PBEsol run on MoNbAg2Al4 intermetallic (Pmm2, no. 25) finished: density of states within about 0.2 eV of the Fermi level = 0.603 states/eV per atom
LDA run on WSnSe4 (P-6m2), +2.4% biaxial strain in the (0001) plane finished: density of states within about 0.2 eV of the Fermi level = 0.290 states/eV per atom, mean in-plane stress, positive in tension = 3.032 GPa
PBE run on CdI2-type RhTe2, -1.2% biaxial strain parallel to (0001) finished: density of states within about 0.2 eV of the Fermi level = 0.517 states/eV per atom, mean Fermi velocity = 6.575 10⁵ m/s, energy relative to the unstrained cell = 2.653 meV/atom, mean in-plane stress, positive in tension = -1.520 GPa
rVV10 run on Ge2C (I-4m2, no. 119) (remark: doubtful) finished: density of states within about 0.2 eV of the Fermi level = 0.068 states/eV per atom
r2SCAN+rVV10 run on NbReS3Se (P3m1) finished: density of states within about 0.2 eV of the Fermi level = 0.698 states/eV per atom
PBEsol run on vanadium titanium silicide (VTi3Si4) (Pmmm, no. 47) finished: density of states within about 0.2 eV of the Fermi level = 0.626 states/eV per atom
LDA run on PtPdGeSi (Pm), -2% uniaxial strain along [100] finished: density of states within about 0.2 eV of the Fermi level = 0.248 states/eV per atom
PBEsol run on hafnium cobalt nickel silicide (HfCoNiSi2) (I-4m2, no. 119), (100) plane strained biaxially by +1.5%, remaining dimensions unchanged finished: density of states within about 0.2 eV of the Fermi level = 0.675 states/eV per atom, spin polarisation near the Fermi level = 5.54 %, largest spin moment on one atom = 0.377 μB, energy relative to the unstrained cell = 7.729 meV/atom, mean in-plane stress, positive in tension = 6.287 GPa
r²SCAN run on NbZrS2Te2, sheet, -1.2% biaxial strain in its plane finished: density of states within about 0.2 eV of the Fermi level = 0.562 states/eV per atom, energy relative to the unstrained cell = 2.974 meV/atom, mean in-plane stress, positive in tension = -0.983 N/m
LDA run on NiFe intermetallic (C2/m, no. 12), +0.75% biaxial strain parallel to (100) finished: density of states within about 0.2 eV of the Fermi level = 0.897 states/eV per atom, mean Fermi velocity = 2.951 10⁵ m/s, spin polarisation near the Fermi level = -62.09 %, largest spin moment on one atom = 2.638 μB; vs observed: unstrained NiFe (alloy, Fm-3m): ordered moment = 2.6 μB (for Fe, neutron diffuse scattering)
PBE+D3(BJ) run on ordered HfS0.5SeTe0.5 (P3m1, no. 156), at 0.5 gigapascals finished: density of states within about 0.2 eV of the Fermi level = 0.200 states/eV per atom
LAK run on bct Sn (I4/mmm, no. 139), -1.2% biaxial strain parallel to (110) finished: density of states within about 0.2 eV of the Fermi level = 0.532 states/eV per atom, mean Fermi velocity = 15.30 10⁵ m/s, mean in-plane stress, positive in tension = -0.370 GPa
SCAN run on perovskite-type YRh3B finished: density of states within about 0.2 eV of the Fermi level = 0.652 states/eV per atom
RPBE run on BaPtAl (P-6m2), on the lattice of BaPtSb finished: density of states within about 0.2 eV of the Fermi level = 0.764 states/eV per atom, mean Fermi velocity = 4.302 10⁵ m/s
PBE run on Hf4CN3 (Cmmm, no. 65), [010] axis strained uniaxially by -0.75% finished: density of states within about 0.2 eV of the Fermi level = 0.234 states/eV per atom
PBEsol run on rock-salt GdBi, +1.6% biaxial strain parallel to (111) (remark: doubtful: the average over energy may be far from the value at the Fermi level itself, and can even change the other way) finished: density of states within about 0.2 eV of the Fermi level = 0.215 states/eV per atom, mean Fermi velocity = 3.611 10⁵ m/s, spin polarisation near the Fermi level = -18.71 %
LDA run on Ga4Sb3As (P-43m) finished: density of states within about 0.2 eV of the Fermi level = 0.022 states/eV per atom
PBE run on ordered HfTa0.5Nb0.5C2 (C2/m, no. 12), -0.5% biaxial strain parallel to (001) finished: density of states within about 0.2 eV of the Fermi level = 0.297 states/eV per atom, energy relative to the unstrained cell = 1.190 meV/atom, mean in-plane stress, positive in tension = -3.224 GPa
LDA run on PbSi3C3Sn (P3m1, no. 156), strained +3% in shear between [1-100] and [0001] finished: density of states within about 0.2 eV of the Fermi level = 0.229 states/eV per atom
WC run on MgW intermetallic (Cmmm, no. 65), -2% biaxial strain parallel to (010) finished: density of states within about 0.2 eV of the Fermi level = 0.542 states/eV per atom
PBE run on LaVMo2 intermetallic (P2/m, no. 10) finished: density of states within about 0.2 eV of the Fermi level = 1.058 states/eV per atom, mean Fermi velocity = 3.245 10⁵ m/s
LDA run on AlS (I4/mcm), at 2 GPa (remark: doubtful) finished: density of states within about 0.2 eV of the Fermi level = 0.062 states/eV per atom
rev-vdW-DF2 run on Ta3SiC4 (P-43m, no. 215), ε = +3% along [001], all other strain components zero finished: density of states within about 0.2 eV of the Fermi level = 0.582 states/eV per atom
r²SCAN run on PtNiAl3 intermetallic (P3m1, no. 156) finished: density of states within about 0.2 eV of the Fermi level = 0.192 states/eV per atom
PBE run on Sr2SbVO6 (Pm) finished: density of states within about 0.2 eV of the Fermi level = 0.170 states/eV per atom, spin polarisation near the Fermi level = 71.79 %, largest spin moment on one atom = 0.633 μB
LDA run on Sb2RuCoO6 (P4mm, no. 99) finished: density of states within about 0.2 eV of the Fermi level = 0.500 states/eV per atom, largest spin moment on one atom = 0.000 μB
TPSS run on KCdWNbO6 (F-43m, no. 216) finished: density of states within about 0.2 eV of the Fermi level = 0.289 states/eV per atom
WC run on TaSiC2 (P63mc, no. 186) finished: density of states within about 0.2 eV of the Fermi level = 0.348 states/eV per atom
vdW-DF-cx run on molybdenum rhenium selenide (MoReSe4) (P-6m2, no. 187) finished: density of states within about 0.2 eV of the Fermi level = 0.546 states/eV per atom
PBE run on ordered Ga2Se1.5Te1.5 (C2, no. 5), same cell size and shape as Sc4Se3Te3 finished: density of states within about 0.2 eV of the Fermi level = 0.368 states/eV per atom
revTPSS run on AuInSTe (R3m), on the lattice of AuGaSTe finished: density of states within about 0.2 eV of the Fermi level = 0.071 states/eV per atom
PBEsol run on rock-salt CeTe, -0.75% biaxial strain parallel to (001) finished: density of states within about 0.2 eV of the Fermi level = 3.713 states/eV per atom, mean Fermi velocity = 1.020 10⁵ m/s, spin polarisation near the Fermi level = 72.09 %, largest spin moment on one atom = 0.735 μB, energy relative to the unstrained cell = 1.790 meV/atom, mean in-plane stress, positive in tension = -1.384 GPa; vs observed: unstrained CeTe (NaCl structure, Fm-3m): ordered moment = 0.2 μB (for Ce)